DFT results

## In2AlP2Sb (Imm2)
PBEsol results
remark: doubtful: the gap is so narrow that the bands may be inverted
me*: 0.06 m0

## Sn2Ge3Te5 (C2/m), shear strain of +2.4% between the [100] and [010] directions
PBE results
average distance from each atom to its closest neighbor: 3.005 Å
minimum distance from Te to its nearest neighbors: 2.973 Å
maximum distance from Te to its first-shell neighbors: 3.210 Å

## Al3PAs2 (Imm2)
PET-OMat-S (machine-learned potential) results
heat of formation: -0.53 eV/atom

## GaAl2PAs2 (Cm), on the lattice of InAl2PAs2
PBEsol results
average distance from each atom to its closest neighbor: 2.454 Å
mean Ga-site bond distance (CN = 4): 2.486 Å

## Al2PBr (P4/mmm)
SevenNet-0 (machine-learned potential) results
elastic stiffness coefficient c11: 71.19 GPa
elastic stiffness coefficient c12: 99.45 GPa
elastic stiffness coefficient c13: 70.10 GPa
elastic stiffness coefficient c33: 107.8 GPa
elastic stiffness coefficient c44: -18.70 GPa

## GaC2N (P222_1)
SevenNet-0 (machine-learned potential) results
remark: doubtful: it relaxed to a cell whose proportions differ from the given one's by over 8%
heat of formation: 0.55 eV/atom

## TiO2-II (Pbcn), +0.75% biaxial strain in the (100) plane
MACE-MPA-0 (machine-learned potential) results
average volume per atom: 10.7 Å3/atom
measured: unstrained TiO2 (P42/mnm): volume = 10.39 Å³/atom (diffraction)

## CdZn3S2Se2 (P3m1)
PBE results
cell parameter a: 4.012 Å
unit cell dimension c: 13.30 Å
density ρ: 4.750 g/cm3
average distance from each atom to its closest neighbor: 2.440 Å
minimum distance from Se to its nearest neighbors: 2.467 Å
maximum distance from Se to its first-shell neighbors: 2.599 Å

## Al3InAs4 (P-43m)
PBE+D3 results
average volume per atom: 24.4 Å3/atom

## Ga8Se7S (P3m1)
PBE+D3 results
me*: 0.13 m0

## Pb2SnTiO6 (P4mm)
PBEsol results
lowest zone-center optical phonon frequency (negative if imaginary): -90.92 1/cm
one-third of the trace of the high-frequency dielectric tensor: 6.767
orientationally averaged refractive index in the long-wavelength limit: 2.601
birefringence (ne − no): -0.074

## CaPb3 (Pm-3m)
PBEsol results
remark: doubtful: the k-mesh, or the interpolation on it, may be too coarse
D(E) averaged from about 0.2 eV below to about 0.2 eV above EF: 0.474 states/eV per atom
average vF: 4.936 10⁵ m/s